Simulation summary

We ran GGA-PBEsol on rock-salt YS (Fm-3m, no. 225) and found that its cell volume per atom is 20.3 Å3/atom. When it is measured, the volume is 20.65 Å³/atom (diffraction).
When TlGaS$_{2}$ (I4/mcm, no. 140) is calculated with HSE06@PBE, the theoretical band gap is 1.24 eV. Experiment gives TlGaS2 (C2/c) a band gap of 2.45 eV (direct).
We ran GGA-PBEsol on YSc3InN5 (R3m) (+1.2% biaxial strain in the (0001) plane) and found that its cell volume per atom is 12.3 Å3/atom.
We ran PW91 on a two-dimensional crystal of BiAsSe$_{2}$Te (+2% in-plane biaxial strain) (remark: doubtful) and found that its hole effective mass (harmonic mean over directions) is 0.713 mₑ.